* wurtzite CdSe in P63mc, (10-10) surface, 14.9 Å film: PBE+D3(BJ) electron affinity 4.47 eV; vs observed: CdSe (P63mc): electron affinity = 4.95 eV (approximate value)
* indium gallium aluminum arsenide (InGaAlAs3) in Imm2, #44, (010) facet, 6.2 Å thick film: GGA-PBE electron affinity 4.69 eV
* lanthanum silver zinc arsenide (LaAgZnAs2) in P3m1, #156, (11-20) facet, 6.4 Å thick film: PBE+D3(BJ) electron affinity 3.45 eV
* SrAs2O6(11-20) in P-31m, #162, 7.4 Å thick film: GGA-PBE electron affinity 4.87 eV
* barium cadmium arsenide (Ba2CdAs2) in Cmc21, #36, (100) facet, 4.6 Å thick film: GGA-PBEsol electron affinity 1.56 eV
* indium telluride (InTe) in C2/m, #12, (010) facet, 6.7 Å thick film: HSE06 (remark: doubtful: the step to a band edge, which was taken from another method's bands, may not hold here) electron affinity 4.58 eV
* Y2Sc3N5 in I4/mmm, (110) surface, 7.0 Å film: r²SCAN electron affinity 2.75 eV
* orthorhombic GeSe, nanosheet, 2 monolayers: rev-vdW-DF2 electron affinity 3.70 eV; vs observed: GeSe (Pnma): electron affinity = 4.27 eV (ionisation energy less the band gap)